Simulation summary

Within HSE06@PBE, cubic PtRb2I6 is found to have a theoretical bandgap of 1.12 eV. In experiments on it, the optical gap is 1.33 eV (powder).

monoclinic Se3Cl2 [P2_1/c] (uniaxial strain ε = -1.2% along [100]) was studied in HSE06@PBE, where its theoretical bandgap equals 2.35 eV.

Within HSE06@PBE, trigonal Mo2AlKO8 [P-3m1] is found to have a theoretical bandgap of 5.67 eV.

Within HSE06@PBE, trigonal ZnPbSSe [P3m1] is found to have a theoretical bandgap of 1.65 eV.